With r2SCAN+rVV10, we obtain for PtS8Sn2Ta (P2/m, No. 10) a cell length a of 6.201 Å, a length of lattice vector b of 3.586 Å, a c of 11.59 Å, a theoretical density of 5.604 g/cc, a mean nearest-neighbour distance of 2.494 Å and a cell angle beta (conventional cell) of 90.06 degrees.
Experimentally, Cu2GeSe3 (Imm2) has a = 5.55 Å (on the paper's own axes). Experimentally, unstrained Cu2GeSe3 (Imm2) has a density of 5.57 g/cm³. With r2SCAN, we obtain for orthorhombic Cu2GeSe3 ([010] axis strained uniaxially by +2.25%) a cell length a of 3.986 Å, a length of lattice vector b of 11.99 Å, a c of 5.468 Å, a theoretical density of 5.549 g/cc, a mean nearest-neighbour distance of 2.396 Å and a shortest Ge–neighbor distance in the first coordination shell of 2.388 Å.
As measured, N (Pa-3) has a = 5.67 Å (cubic, molecular centres on fcc lattice, 20 K). With HSE06+D3, we obtain for alpha-N (Pa-3) (remark: doubtful: two programs disagree under rev-vdW-DF2) a cell length a of 5.543 Å.
With PBEsol, we obtain for Au4Ni3 (I4/mmm, No. 139) (NM calculation) a cell length a of 2.868 Å, a c of 24.07 Å, a theoretical density of 16.17 g/cc and a mean nearest-neighbour distance of 2.551 Å.
When unstrained Mg2O4Ti (Fd-3m) is measured, the density is 3.52 g/cm³ (single crystal, synthetic octahedral crystals, specific gravity). With PBEsol, we obtain for inverse spinel Mg2O4Ti (Imma, No. 74) (ε_biax = -1.5% in the (001) plane) a cell length a of 5.840 Å, a length of lattice vector b of 5.871 Å, a c of 8.616 Å, a theoretical density of 3.608 g/cc, a mean nearest-neighbour distance of 1.963 Å and a shortest Ti–neighbor distance in the first coordination shell of 1.928 Å.
Calculations on SrLu2HfO6 (R-3) (+2% biaxial strain in the (0001) plane) with HSE06 yield a cell length a of 5.987 Å, a c of 14.89 Å, a theoretical density of 7.672 g/cc, a mean nearest-neighbour distance of 2.169 Å, a shortest Sr–neighbor distance in the first coordination shell of 2.558 Å and a maximum first-shell bond length around strontium of 2.558 Å.
With r2SCAN, we obtain for Sr2PtCu (P63/mmc) (+1.5% biaxial strain in the (0001) plane) a cell length a of 4.429 Å, a c of 15.51 Å, a theoretical density of 5.471 g/cc, a mean nearest-neighbour distance of 2.872 Å, a shortest Pt–neighbor distance in the first coordination shell of 2.557 Å and a maximum first-shell bond length around platinum of 2.557 Å.
With HSE06, we obtain for Ga4InP3Sb2 (Imm2, No. 44) ([001] axis strained uniaxially by -0.8%) a cell length a of 4.099 Å, a length of lattice vector b of 4.124 Å, a c of 28.97 Å, a theoretical density of 4.952 g/cc, a mean nearest-neighbour distance of 2.469 Å and a shortest In–neighbor distance in the first coordination shell of 2.546 Å.
Calculations on ordered Si0.5Ge0.5S2 (P-3m1, No. 164) with rVV10 yield a cell length a of 3.403 Å, a c of 23.37 Å, a theoretical density of 3.243 g/cc and a mean nearest-neighbour distance of 2.397 Å.
Calculations on MgPtNiIn (F-43m) (at 8 GPa) with r2SCAN yield a cell length a of 6.194 Å, a theoretical density of 10.98 g/cc, a mean nearest-neighbour distance of 2.682 Å, a shortest In–neighbor distance in the first coordination shell of 2.682 Å, a maximum first-shell bond length around indium of 2.682 Å and a dilatation ΔV/V of -5.039 %.
With r2SCAN, we obtain for CoSiZr (Pnma, No. 62) (ε_biax = -1.5% in the (100) plane) a cell length a of 6.523 Å, a length of lattice vector b of 3.788 Å, a c of 6.968 Å, a theoretical density of 6.877 g/cc, a mean nearest-neighbour distance of 2.427 Å and a shortest Co–neighbor distance in the first coordination shell of 2.299 Å.
With r2SCAN, we obtain for CaMgO6Ti2 (Pmn21, No. 31) a cell length a of 7.493 Å, a length of lattice vector b of 5.402 Å, a c of 5.213 Å, a theoretical density of 4.031 g/cc and a mean nearest-neighbour distance of 1.989 Å.
In experiments on C4H4N8O2 (P21/c), a = 7.581, b = 6.325, c = 7.891 Å (single crystal, 153 K, single-crystal X-ray diffraction, on the paper's own axes). Calculations on C4H4N8O2 (P21/c) (+2.4% uniaxial strain along [001]) with HSE06+D3 yield a cell length a of 7.577 Å, a length of lattice vector b of 6.332 Å, a c of 7.970 Å, a theoretical density of 1.782 g/cc, a mean nearest-neighbour distance of 1.167 Å and a shortest N–neighbor distance in the first coordination shell of 1.020 Å.
Calculations on Sb6ScY5 (C2/m, No. 12) (ε_biax = -0.75% in the (001) plane) with r2SCAN yield a cell length a of 7.488 Å, a length of lattice vector b of 12.97 Å, a c of 7.589 Å, a theoretical density of 5.824 g/cc, a mean nearest-neighbour distance of 3.033 Å and a shortest Sc–neighbor distance in the first coordination shell of 3.001 Å.
With r2SCAN, we obtain for Ca2Au2Cu3 (C2/m) a cell length a of 10.04 Å, a length of lattice vector b of 4.400 Å, a c of 6.416 Å, a theoretical density of 8.362 g/cc, a mean nearest-neighbour distance of 2.671 Å and a cell angle beta (conventional cell) of 111.4 degrees.
Calculations on ScInGaAlAs4 (Pm) (at 1 GPa) with r2SCAN yield a cell length a of 7.258 Å, a length of lattice vector b of 4.115 Å, a c of 7.262 Å, a theoretical density of 4.578 g/cc, a mean nearest-neighbour distance of 2.500 Å and a shortest Ga–neighbor distance in the first coordination shell of 2.458 Å.
With r2SCAN, we obtain for PbGe9 (I-4m2) a cell length a of 4.097 Å, a c of 29.17 Å, a theoretical density of 5.841 g/cc, a mean nearest-neighbour distance of 2.496 Å, a shortest Pb–neighbor distance in the first coordination shell of 2.666 Å and a maximum first-shell bond length around lead of 2.666 Å.
With HSE06, we obtain for Cs2F2I4Pb (I4/mmm, No. 139) a cell length a of 8.335 Å, a c of 11.16 Å, a theoretical density of 4.362 g/cc and a mean nearest-neighbour distance of 2.900 Å.
With r2SCAN, we obtain for GaIn5P3Sb3 (P3m1, No. 156) a cell length a of 4.352 Å, a c of 21.42 Å, a theoretical density of 5.207 g/cc, a mean nearest-neighbour distance of 2.583 Å, a shortest Ga–neighbor distance in the first coordination shell of 2.366 Å and a maximum first-shell bond length around gallium of 2.665 Å.
With r2SCAN, we obtain for ordered Al0.5Ga1.5O3 (R3, No. 146) a cell length a of 4.938 Å, a c of 13.35 Å, a theoretical density of 5.871 g/cc, a mean nearest-neighbour distance of 1.905 Å, a shortest Al–neighbor distance in the first coordination shell of 1.876 Å and a maximum first-shell bond length around aluminum of 1.965 Å.
With r2SCAN, we obtain for Pd2AgCu2In (P-6m2) (at 8 GPa) a cell length a of 4.305 Å, a c of 5.404 Å, a theoretical density of 10.77 g/cc, a mean nearest-neighbour distance of 2.557 Å, a shortest In–neighbor distance in the first coordination shell of 2.485 Å and a maximum first-shell bond length around indium of 2.829 Å.
In the lab, LiO (P63/mmc) shows a density of 2.297 g/cm³. Calculations on LiO (Cmce, No. 64) with HSE06 yield a cell length a of 5.260 Å, a length of lattice vector b of 5.143 Å, a c of 5.138 Å, a theoretical density of 2.192 g/cc and a mean nearest-neighbour distance of 1.721 Å.
With r2SCAN, we obtain for IrNi3Si5Ti3 (R3m, No. 160) (ε_biax = +1% in the (0001) plane) a cell length a of 3.933 Å, a c of 40.02 Å, a theoretical density of 6.060 g/cc, a mean nearest-neighbour distance of 2.382 Å, a shortest Si–neighbor distance in the first coordination shell of 2.323 Å and a maximum first-shell bond length around silicon of 2.989 Å.
With r2SCAN, we obtain for Ag6CaSi2 (P4/mmm, No. 123) a cell length a of 4.304 Å, a c of 8.906 Å, a theoretical density of 7.482 g/cc and a mean nearest-neighbour distance of 2.651 Å.